Simulation summary

At the r2SCAN level, a neutral N vacancy in NaTaN2 (P2/c) (N-rich) shows a formation energy of 3.3 eV.
At the r2SCAN level, the (001) face of Mg8Tl (C2/m) shows a surface energy of 0.6 J/m2.
According to r²SCAN+rVV10, Tb4Se5 (I4/m) (remark: 4f moments left out) has a magnetic moment of 0.0 μB/atom.
At the r²SCAN+rVV10 level, α-P4S3 (Pnma) shows a theoretical band gap of 2.7 eV.
At the r²SCAN (on a learned potential's structures, which DFT didn't relax again where its forces were small, with any size correction from that potential's own relaxations) level, Ti3Sn7O20 (Cmmm) shows a migration barrier for O by vacancies in all three directions of 1.68 eV.
According to r2SCAN, the (131) surface of FeSiB (Cmcm) has an adsorption energy of whole NH3 in r2SCAN of -0.80 eV.
Measurements on SrCu4As2 (R-3m) find a volume of 17.08 Å³/atom (diffraction). At the r2SCAN level, SrCu4As2 (R-3m) shows a volume of 17 Å³/atom.
According to DD-r²SCANH with spin-orbit coupling, cubic perovskite SrSiO3 has an excess of the least direct gap over the band gap by DD-r2SCANH of 0.65 eV.
According to r2SCAN, ordered Hf0.5Zr0.5O2 (P21) has a depth of the self-trapped electron's level of 1.13 eV, an electron self-trapping energy of 0.38 eV and a self-trapping energy of an electron on a metal or metalloid of 0.38 eV.
According to r²SCANh, Rb4AuI3 (Cmmm) has a theoretical band gap of 4.1 eV.
At the r2SCAN level, CaPtAl2 (Cmcm) shows a magnetic moment of 0.0 μB/atom.
At the r2SCAN level, Hf4ZrN4 (I4/m) shows a volume of 13 Å³/atom.
At the r²SCAN+rVV10 level, Sr2BiFeSe5 (Pnma) shows a shear modulus of 18 GPa and a Young's modulus of 48 GPa.
At the r²SCANh level, Ag4GaIr3(SO4)8 (P-1) shows a theoretical band gap of 3.4 eV.
According to r²SCAN+rVV10, PbGeS2 (P21/m) has a shear modulus of 20 GPa and a Young's modulus of 49 GPa.
At the r2SCAN level, the (151) face of FePd5 (Cmmm) shows a work function of 4.8 eV.
At the r2SCAN level, interstitial H in Pb2ZrTiO6 (P4mm) (remark: may include the filling of a band) shows a binding energy of one added H atom of -1.31 eV.
According to vdW-DF-cx, the (001) surface of Ta2Te (P4/nmm) has a work function of 3.9 eV.
According to r²SCAN+rVV10, the (2-1-12) face of GaSnS3 (P-31m) (remark: perhaps lowered by a distortion) has a surface energy of 0.2 J/m2.
At the r2SCAN level, Na5Hf2F13 (C2/m) shows a bulk modulus of 52 GPa.
At the the study of a defect (r²SCAN+rVV10, against HSE06's band edges) level, interstitial H in Ag2CdSnS4 (Pm) shows a defect's formation energy in mid-gap, under the growth that favours it of 0.31 eV.
According to r2SCAN, VFeCoSi (F-43m) has a bulk modulus of 241 GPa.
At the r2SCAN level, the (10-12) face of PrPt4B (P6/mmm) shows a work function of 4.4 eV.
According to HSE06, Sr2V3O9 (Cc) has a theoretical least direct gap of 3.15 eV.